[DFT (r2SCAN)] ZrAuAl (Cmcm): V/N = 18 Å3/atom
[DFT (PBEsol)] Al2PSb (P3m1), at 2 GPa: V/N = 24 Å3/atom
[DFT (r2SCAN)] Ag5Pd (Cmmm), (100)-plane biaxial strain: +2.4%, cell clamped out of plane (remark: without LO-TO splitting): top zone-centre optical mode = 150 cm^-1
[rVV10] SnGa2Si3O11 (P1) (remark: doubtful): directional harmonic mean hole mass ⟨1/m_h*⟩⁻¹ = 6.654 m_e
[DFT (LDA)] KB2SbO6 (R-3) (remark: doubtful: it includes the strain energy of another functional's geometry): ΔH_f = -2.4 eV atom⁻¹
[r²SCAN+rVV10] Ge4F4I3Br (Cm): average bond length from Br to its 2 closest atoms = 2.665 Å, average bond length from I to its 2 closest atoms = 2.852 Å
[DFT (r2SCAN)] In2Rh3Nb (P4/mmm): V/N = 16 Å3/atom
[rVV10] BiPTe2IBr (Pm): highest Γ-point phonon frequency of the simulation cell = 265.4 cm^-1, enthalpy of mixing ΔH_mix from the Pm end members BiPTe2I2 and BiPTe2Br2 = 2.070 meV atom⁻¹
[bond-order (force field)] zinc-blende CdSe (F-43m), -3% (111) biaxial strain: strain energy = 16.70 meV atom⁻¹, average in-plane stress (σ_xx + σ_yy)/2 (tensile > 0) = -3.399 GPa
[PET-OMat-S (machine-learned potential)] AlTi2N MAX phase: ΔH_f = -1.2 eV atom⁻¹
[hybrid DFT (HSE06)] Ga4GeSb2Te (I-42m): calculated band gap = 0.8 eV
[DFT (r2SCAN)] PbSi3CGe3 (Amm2): wavenumber of the lowest-lying optical phonon at the Brillouin zone centre (negative if imaginary) = 52.37 cm^-1
[r²SCAN+D3(BJ)] ZnSe, uniaxial strain ∥ [110]: +4.5%, transverse dimensions constant: strain energy = 14.29 meV atom⁻¹, uniaxial stress σ (positive in tension) = 4.791 GPa
[DFT (PBEsol)] BeCu2GeS4 (I-42m): calculated smallest direct gap = 0.452 eV
[DFT (r2SCAN)] Ti3Zr3Si2P (P-62m): ΔH_f = -1.0 eV atom⁻¹
[BEEF-vdW] ordered Sc0.5Al0.5N (R3m), +1% (0001) biaxial strain: V/N = 13 Å3/atom
[DFT (r2SCAN)] ramsdellite TiO2 (Pnma), at 20 GPa (remark: without LO-TO splitting): top zone-centre optical mode = 858 cm^-1; vs measured: TiO2 (rutile, P42/mnm) at ambient pressure: highest zone-centre phonon 826 cm⁻¹ (Raman)
[DFT (PBEsol)] chalcopyrite-type CuPN2, uniaxial strain ∥ [001]: +2.4%, transverse dimensions constant: strain energy = 5.697 meV atom⁻¹, uniaxial stress σ (positive in tension) = 8.306 GPa
[DFT (r2SCAN)] RhNaCs2Cl6 (Fm-3m): ΔH_f = -1.7 eV atom⁻¹
[DFT (LDA)] SnHfO4 (Cmmm), +0.5% (001) biaxial strain: calculated smallest direct gap = 2.209 eV
[DFT (r2SCAN)] AgK2CsO2 (I4/mmm): average electron effective mass = 0.81 m_e
[DFT (r2SCAN)] HfCdCu2Se2Te2 (Fmm2), +0.5% (001) biaxial strain: maximum first-shell Hf–neighbour separation r_max = 2.740 Å, perpendicular strain ε_⊥ along the (001) normal = -0.677 %
[SevenNet-0 (machine-learned potential)] Ni2PtFe (P4/mmm) (remark: without LO-TO splitting): top zone-centre optical mode = 200 cm^-1
[PET-OMat-S (machine-learned potential)] Ga4BaSi3 (P4/mmm) (remark: without LO-TO splitting): top zone-centre optical mode = 327 cm^-1
[hybrid DFT (HSE06)] AlBNP (Pmm2): V/N = 11 Å3/atom
[mBJ] Cu2B2S3Se (C2), +1% (001) biaxial strain: calculated smallest direct gap = 2.171 eV
[r²SCAN+D3(BJ)] ordered In0.5Ga0.5As (Cmmm): calculated band gap = 0.4 eV; vs measured: In0.5Ga0.5As (alloy, F-43m): band gap 0.72 eV (polycrystal, 300 K, direct, n = 5e16 to 2.5e18 cm-3, photoconductivity)
[HSE06+BSE] In2ScYN4 (C2/m), +1.2% (001) biaxial strain: n at 589 nm including e–h interaction = 3.085
[TASK] FeRuTiGe (F-43m), -1.5% [001] uniaxial strain: calculated band gap = 0.2 eV
[DFT (r2SCAN)] RbLa2NaTe4 (P2/m): ΔH_f = -1.7 eV atom⁻¹
[PBEsol+D3(BJ)] AlAgO2 (P6_3/mmc), +3% [0001] uniaxial strain: wavenumber of the lowest-lying optical phonon at the Brillouin zone centre (negative if imaginary) = 59.25 cm^-1, average electronic part of the relative permittivity = 6.215, static refractive index n(0) averaged over directions = 2.493, Δn (n_e − n_o) = -0.087
[DFT (r2SCAN)] Ni2PtMnN (P4/mmm) (remark: doubtful): second-order elastic constant C44 = 80.69 GPa, Poisson's ratio (Hill) = 0.312, polycrystalline longitudinal sound velocity = 5.370 km s⁻¹, transverse acoustic velocity v_T in polycrystalline form = 2.805 km s⁻¹, Debye temperature (elastic) = 417.0 K